Simulation summary

When orthorhombic Cu₂MgSiSeS₃ in Pmn2₁ is calculated with DFT-HSE06, the theoretical band gap is 2.8 eV. We ran r2SCAN+rVV10 on hexagonal Sr₅As₃Cl in P6₃/mcm and found that its theoretical band gap is 1.0 eV. When Sr3(BO3)As in P63/mmc is calculated with DFT-HSE06, the theoretical band gap is 2.8 eV. When hexagonal LiBaSb in P6₃/mmc is calculated with evGW0, the theoretical band gap is 1.7 eV. We ran DFT-r2SCAN on NaCa2OsO6 in P21 and found that its theoretical band gap is 0.0 eV. When rhombohedral CdAlSbTe in R3m is calculated with HSEsol, the theoretical band gap is 1.8 eV. When orthorhombic La₃Ni₂In₇ in Cmmm is calculated with DFT-r2SCAN, the theoretical band gap is 0.0 eV. We ran DD-RSH-CAM with spin-orbit coupling on trigonal La₃Zn₃Ge₂SbO₁₄ in P321 and found that its theoretical band gap is 6.4 eV. When cubic CdZn₇Se₈ in F4̄3m is calculated with DFT-HSE06, the theoretical band gap is 2.1 eV. We ran DD-r2SCANH with spin-orbit coupling on CsGaS₂-mC16 and found that its theoretical band gap is 5.5 eV. We ran DD-RSH-CAM with spin-orbit coupling on tetragonal AgAl₃As₂Te₂ in P4̄m2 and found that its theoretical band gap is 1.7 eV. We ran DFT-r2SCAN on Fe2Co5 in C2/m and found that its theoretical band gap is 0.0 eV. We ran DFT-r2SCAN on La2AgZn3 in Fmmm and found that its theoretical band gap is 0.0 eV. When orthorhombic GeS₂ is calculated with HSE06+D3, the theoretical band gap is 3.6 eV. Experimentally, GeS2 (amorphous) has an optical gap of 3.2 eV (298 K, approximate). When tetragonal BaMg₂F₆ in P4/mmm is calculated with DFT-r2SCAN, the theoretical band gap is 8.1 eV. We ran DFT-HSE06 on Cu2MgSnSe4 in I-42m and found that its theoretical band gap is 0.9 eV. We ran DFT-HSE06 on orthorhombic NdGeH in Cmcm (remark: 4f levels left out) and found that its theoretical band gap is 0.0 eV. We ran DFT-r2SCAN on orthorhombic LaPdSiH in Imm2 (spin-restricted) and found that its theoretical band gap is 0.0 eV. We ran r2SCAN+rVV10 on NaLa3Te4 in I4/mmm and found that its theoretical band gap is 0.0 eV. When tetragonal Ba₃In₂O₅Cl₂ in I4/mmm is calculated with DFT-HSE06, the theoretical band gap is 3.0 eV. When beta-Ge₃N₄ is calculated with DD-RSH-CAM with spin-orbit coupling, the theoretical band gap is 4.4 eV. When triclinic BiNbO₄ is calculated with DFT-HSE06, the theoretical band gap is 3.8 eV. In the lab, it shows a band gap of 3.36 eV (powder, diffuse reflectance). When tetragonal In₂AlBi₃ in I4̄m2 is calculated with DFT-HSE06, the theoretical band gap is 0.0 eV. When tetragonal CdAs₂ in I4₁22 is calculated with DFT-r2SCAN, the theoretical band gap is 0.6 eV. In the lab, it shows a band gap of 1.0 eV (tetragonal). When orthorhombic LiPbI₃ in Cmc2₁ is calculated with HSE06+D3, the theoretical band gap is 3.4 eV. We ran DFT-HSE06 on hexagonal Zn₂GaO₂N in P6₃mc and found that its theoretical band gap is 2.5 eV. We ran r2SCAN+rVV10 on monoclinic Ba₆BiP₃ in P2₁/m and found that its theoretical band gap is 0.7 eV. When orthorhombic Al₅Sb₃Te₃ in Pmm2 is calculated with DD-r2SCANH with spin-orbit coupling, the theoretical band gap is 1.7 eV. We ran DD-r2SCANH with spin-orbit coupling on spinel CdSc₂Se₄ and found that its theoretical band gap is 1.5 eV. When triclinic CaNbO₄ in P1̄ is calculated with DFT-HSE06, the theoretical band gap is 4.8 eV. When orthorhombic CaTiO₃ is calculated with an optimally tuned hybrid, the theoretical band gap is 4.3 eV. Experimentally, it has a band gap of 3.46 eV (orthorhombic perovskite). When tetragonal AgIn₂PSe₂ in I4̄m2 is calculated with G0W0 with spin-orbit coupling, the theoretical band gap is 0.8 eV.